First-principles data

monoclinic GaAl2Zn6V3 (#12) by PBEsol -> volume 13.5 Å³ per atom
tetragonal Al5LaY4 (#123), lattice parameters set to Y4ScAl5 values by HSE06 -> theoretical band gap 0.00 eV
NaKH2 (R3m) by PBEsol -> hole effective mass (harmonic mean over directions) 1.167 m0
tetragonal Sn2CaSb (#123) by r2SCAN (remark: without LO-TO splitting) -> ω_max(Γ) 176 cm⁻¹
tetragonal ordered Si0.5Ge0.5C (#115) by GFN1-xTB (tight binding) -> energy of mixing ΔE_mix (reference states: SiC and GeC, both in space group F-43m) -76.67 meV atom⁻¹
NaYBi2O6 (R3) by BLYP -> hole effective mass (harmonic mean over directions) 1.866 m0
beta-Sn (I41/amd), +3% uniaxial strain along [110] by HISS+SOC -> theoretical band gap 0.00 eV; vs observed: unstrained Sn (I41/amd): band gap = 0 eV (a metal, no gap)
chalcopyrite ZnGeP2 (I-42d), +1.2% biaxial strain in the (001) plane by PBEsol on HSE06 bands+SOC -> direction-averaged μe at 300 K 228.6 cm² V⁻¹ s⁻¹, mean mobility of electrons parallel to the strained plane at T = 300 K 215.9 cm² V⁻¹ s⁻¹, μn (300 K, normal to strain plane) 253.9 cm² V⁻¹ s⁻¹, directionally averaged hole mobility at 300 K 807.4 cm² V⁻¹ s⁻¹, μh (strain-plane average, 300 K) 661.2 cm² V⁻¹ s⁻¹, μh,⊥ (⊥ to strained plane, T = 300 K) 1100 cm² V⁻¹ s⁻¹; vs observed: ZnGeP2 (I-42d): hole mobility = 20 cm²/(V s) (1e+11 carriers per cm³, 298 K)
tetragonal Cu2YGeAs (#107) by PBEsol -> density of states N(E) averaged over approximately EF ± 0.2 eV 0.480 states/eV per atom
tetragonal AgPtEuGe2 (#119) by r2SCAN (remark: not the ground state) -> elastic stiffness coefficient c13 78.41 GPa, elastic stiffness coefficient c33 148.9 GPa, elastic stiffness coefficient c44 43.06 GPa, maximum site-projected spin moment 6.816 μB, ν (Hill average) 0.328, polycrystalline longitudinal elastic wave velocity vl 3.771 km/s
θ-alumina (#12), +1% biaxial strain parallel to (001) by r2SCAN -> strain energy 2.488 meV atom⁻¹, direction-averaged in-plane stress σip (positive for tension) 4.257 GPa
orthorhombic RhAsO4 (#65) by PET-OMat-S (machine-learned potential) -> volume 10.4 Å³ per atom
trigonal AlScYN3 (#156), uniaxial strain ε = +0.8% along [1-100] by LC-ωPBE -> theoretical min. direct gap 7.701 eV
tetragonal ZnHfZr (#107) by N12 -> bulk modulus B 108 GPa
orthorhombic ordered GaP0.25As0.25Sb0.5 (#25) by SevenNet-l3i5 (machine-learned potential) -> ΔHf -0.23 eV/atom
monoclinic Ba2OBrI (#12) by SevenNet-l3i5 (machine-learned potential) -> volume 40.6 Å³ per atom